Computed values

With PBE0@PBE, we obtain for PbSn₅O₆ in P4mm, #99 (+1.5% (001) biaxial strain) a calculated smallest direct gap of 2.793 eV.
Calculations on K₂Au₂I₃F₃ in Fmm2, #42 with HSE06 hybrid DFT yield a calculated smallest direct gap of 1.095 eV.
With DFT (PBEsol), we obtain for Zn₆S₂Se₃Te in P3m1, #156 (+3% [0001]/[11̄00] shear strain) a calculated smallest direct gap of 0.249 eV.
Calculations on Cd₄SSeTe₂ in Pm, #6 (pressure: 1.5 GPa) with RPBE yield a calculated smallest direct gap of 0.564 eV.
With HSE06@PBE, we obtain for CdHgZn₆S₈ in P3m1, #156 (+6.75% [112̄0]/[11̄00] shear strain) a calculated smallest direct gap of 1.712 eV.
With HSE06+D4, we obtain for Mg₂Cl₃Br in P6̄m2, #187 a calculated smallest direct gap of 4.201 eV.
With DFT-LDA, we obtain for Zn4SSeTe2 in P-42m a calculated smallest direct gap of 0.895 eV.
With DFT (PBEsol), we obtain for ScCu₃In₂O₆ in C2/m, #12 a calculated smallest direct gap of 1.113 eV.
With GFN1-xTB (tight binding), we obtain for SnSi₇C₈ in P3m1, #156 (+1.2% (0001) biaxial strain) a calculated smallest direct gap of 2.809 eV.
With HSE06@PBE, we obtain for high quartz (SiO₂) (+0.75% [11̄00] uniaxial strain) a calculated smallest direct gap of 7.647 eV. As measured, unstrained SiO2 (P42/mnm) has an optical gap of 8.75 eV (single crystal, 290 K, optical absorption threshold).
Calculations on ZrGeO₄ in I4̄m2, #119 with GW (G0W0@PBE) yield a calculated smallest direct gap of 5.232 eV.
With DFT (PBEsol), we obtain for Mg₂SiO₄ in P3̄m1, #164 a calculated smallest direct gap of 4.679 eV. In the lab, Mg2SiO4 (forsterite, Pnma) shows a band gap of 7.8 eV.